First-principles data

PBE+D3(BJ) gives W3MoSe8 in Pmm2, orthorhombic (uniaxial strain ε = +3% along [010]) a mean atomic volume of 20 A^3/atom. WC gives Ga4P3As in Pm, monoclinic a mean atomic volume of 21 A^3/atom. MEAM (force field) predicts that MnFe2Ni in C2/m, monoclinic ((001) biaxial strain, ε = +1%) has a mean atomic volume of 12 A^3/atom. SevenNet-0 (machine-learned potential) predicts that CuSn in P6/mmm, hexagonal ((0001) biaxial strain, ε = +2.4%) has a mean atomic volume of 20 A^3/atom. In experiments on unstrained CuSn (P63/mmc), the volume is 19.33 Å³/atom (diffraction). PBEsol gives Pb2BiTaO6 in Pmna, orthorhombic a mean atomic volume of 15 A^3/atom. PBE+D3(BJ) gives Sb2AlAs3 in P3m1, trigonal (remark: doubtful: it relaxed to a cell whose proportions differ from the given one's by over 8%) a mean atomic volume of 29 A^3/atom. PBEsol predicts that WPt2Te6 in C2/m, monoclinic has a mean atomic volume of 25 A^3/atom. LDA gives double perovskite Cs2AgGaBr6 in Fm-3m, cubic a mean atomic volume of 29 A^3/atom. SevenNet-l3i5 (machine-learned potential) gives Ca2FeNbO6 in P4/mmm a mean atomic volume of 13 A^3/atom. PBE predicts that bismuth cobaltite (BiCoO3) in P4mm, tetragonal (at a pressure of 5 GPa) has a mean atomic volume of 11 A^3/atom. PET-OMAD-S (machine-learned potential) predicts that MgZn5Se6 in Pmm2 has a mean atomic volume of 23 A^3/atom. PBEsol predicts that half-Heusler HfPtGe in F-43m, cubic has a mean atomic volume of 19 A^3/atom.